Crystal, Symmetry, measured, Theory, V/N [Å^3/atom]
ThSi2-type barium digermanide, I4₁/amd, volume = 27.76 Å³/atom (diffraction), r2SCAN meta-GGA, 28.2
MnPd6Au2, C2/m, -, r2SCAN meta-GGA, 15.5
LiTl₂SrBr₅, Cmc2₁, -, r2SCAN+rVV10, 31.5
La₂Pd₃ZnGe₄, P-4m2, -, r2SCAN meta-GGA, 19.5
La₂ThSe₅, Pnma, -, r2SCAN+rVV10, 27.1
SrAgGe2, Pnma, -, r2SCAN meta-GGA, 23.1
Na₂LiCrCl₆, R3, -, r2SCAN+U, 21.7
MnTe, P21/m, MnTe (P63/mmc): volume = 25.08 Å³/atom (diffraction), r2SCAN+rVV10, 27.6